Simulation summary

We ran DFT-PBEsol on rhombohedral Rb<sub>3</sub>WO<sub>3</sub>F<sub>3</sub> (R3) and found that its volume is 18.9 Å³ per atom. When cubic ScBr<sub>3</sub> (Pm-3m) is calculated with DFT-r2SCAN, the volume is 36.7 Å³ per atom. We ran vdW-DF2 on Rb2AsOF5 (I4mm) (-0.5% biaxial strain in the (110) plane) and found that its volume is 18.1 Å³ per atom. When cubic Ba<sub>2</sub>AgAs (Fm-3m) is calculated with DFT-PBEsol, the volume is 31.0 Å³ per atom. We ran DFT-HSE06 on monoclinic SrMoO<sub>3</sub> (C2/m) (remark: doubtful) and found that its volume is 12.3 Å³ per atom. We ran PET-OMAD-S (machine-learned potential) on rhombohedral BaCuZn<sub>2</sub> (R-3m) and found that its volume is 22.6 Å³ per atom. We ran OFR2 on Ti4Si3GeS4 (I-42m) and found that its volume is 14.9 Å³ per atom. Experiment gives La3NbO7 (Cmcm) a volume of 15.01 Å³/atom (diffraction). When orthorhombic La<sub>3</sub>NbO<sub>7</sub> (Cmcm) is calculated with SevenNet-l3i5 (machine-learned potential), the volume is 15.3 Å³ per atom. When trigonal Zn<sub>2</sub>SSe (P3m1) (at 2 GPa) is calculated with DFT-r2SCAN, the volume is 20.6 Å³ per atom. When HgAl2Se4 (I-4) is measured, the volume is 24.99 Å³/atom (diffraction). When defect chalcopyrite HgAl<sub>2</sub>Se<sub>4</sub> is calculated with PET-OMAD-S (machine-learned potential), the volume is 25.3 Å³ per atom. When tetragonal BaRuCuGe<sub>2</sub> (I-4m2) is calculated with DFT-r2SCAN, the volume is 21.4 Å³ per atom. When cubic Ta<sub>3</sub>Cu (Pm-3n) is calculated with DFT-r2SCAN, the volume is 16.6 Å³ per atom.